## GaAlP2 (space group R3m), +3.6% shear strain between [0001] and [1-100]
GFN1-xTB (tight binding) results
elastic strain energy: 2.779 meV/atom
tangential stress: 1.065 GPa

## Ag1 F4 Na2 (space group Cmmm)
r²SCAN results
remark: doubtful: the average over energy may be far from the value at the Fermi level itself, and can even change the other way
near-Fermi-level density of states (DOS, window half-width ≈ 0.2 eV): 0.670 states/eV per atom

## molybdenum monophosphide (space group P-6m2), -2.4% biaxial strain in the (0001) plane
optB88-vdW results
calculated VBM–CBM gap: 0.00 eV
observed: unstrained MoP (P-6m2): band gap 0 eV (a metal, no gap)

## NiZnGa2 (space group P-3m1)
optB86b-vdW results
E_f: -0.15 eV per atom

## Cd1 Co3 N1 (space group Pm-3m)
PBE results
E_f: 0.05 eV per atom

## SrPbZr2O6 (space group Pmm2), on the lattice of CaPbZr2O6
PBE0@PBE results
calculated minimum direct band gap: 5.701 eV

## manganese disilicide (space group I4/mmm)
SevenNet-l3i5 (machine-learned potential) results
remark: doubtful: it relaxed to a cell whose proportions differ from the given one's by over 8%
θD from elastic constants: 537.8 K

## ordered Sn0.125Ge0.875Se (space group Cm), +2.4% biaxial strain in the (001) plane, other dimensions held
LDA results
remark: doubtful
electron effective mass: 0.21 mₑ

## HfO2 (space group P42/nmc), +2% biaxial strain in the (001) plane, other dimensions held
PBE results
elastic strain energy: 15.34 meV/atom
average in-plane stress (tensile positive): 10.91 GPa

## Al1 Cr2 Cu2 Sm1 (space group P6/mmm)
PBE results
volume: 17.0 Å³/atom

## TiZrO4 (space group R-3m), at 9 GPa
PBEsol results
electron effective mass: 0.87 mₑ

## Cs2HfWCl6 (space group P-3m1)
PET-MAD-S 1.6 (machine-learned potential) results
volume: 27.3 Å³/atom

## Ge1 Si1 V1 (space group I4mm)
LDA results
near-Fermi-level density of states (DOS, window half-width ≈ 0.2 eV): 0.439 states/eV per atom
Fermi-surface average of vF: 4.693 10⁵ m/s

## dicobalt silicate (space group Fd-3m), +0.8% biaxial strain in the (110) plane
PBEsol results
volume: 9.4 Å³/atom
observed: unstrained Co2SiO4 (Pnma): volume 10.51 Å³/atom (2 K, diffraction)

## Bi1 Fe2 La1 O6 (space group R3), no spin
LDA results
volume: 10.6 Å³/atom

## Br4 Cu1 Ga1, nanosheet, +1% biaxial strain in its plane
HSE06 results
calculated minimum direct band gap: 1.918 eV

## In3AlP4 (space group P-43m), -2.4% biaxial strain in the (001) plane
PBE0@PBE results
calculated VBM–CBM gap: 2.62 eV
observed: In3AlP4 (alloy, P63mc): band gap 2.05 eV (nanostructure, 300 K, cathodoluminescence)

## B20 cobalt monosilicide, -4.5% biaxial strain in the (001) plane, other dimensions held
PET-OMat-S+D3(BJ) (machine-learned potential) results
lowest Γ-point phonon frequency excluding acoustic modes (imaginary reported as negative): 228.5 cm-1

## Cu4 Ni1 (space group R-3m)
PBEsol results
E_f: 0.00 eV per atom

## ScAlO3 (space group C2/m), +1.5% biaxial strain in the (001) plane
PET-OMat-S (machine-learned potential) results
elastic strain energy: 5.297 meV/atom
average in-plane stress (tensile positive): 4.700 GPa

## Ge1 Pb1 S1 Se1 (space group R3m)
vdW-DF-cx results
second-order elastic constant C33: 84.74 GPa
second-order elastic constant C44: 50.69 GPa
ν_VRH: 0.250
polycrystalline longitudinal elastic wave velocity vl: 3.957 km/s
isotropic aggregate VS: 2.284 km/s
θD from elastic constants: 259.8 K

## wurtzite aluminium antimonide
PBE results
Hill-averaged shear modulus GH: 28.17 GPa
Young's modulus E in the Hill approximation: 71.03 GPa
ΔE relative to the ZB phase: 7.93 meV/atom
observed: AlSb (F-43m): shear modulus 32.5 GPa (isotropic average); AlSb (zincblende, F-43m): Young's modulus 79.4 GPa (isotropic polycrystal average)

## Nb2 Ru3 Ta3 (space group R-3m), at 12 GPa
PW91 results
volume: 16.1 Å³/atom

## As1 B1 Ga1 N1 (space group P-6m2)
PBE+D3(BJ) results
volume: 17.2 Å³/atom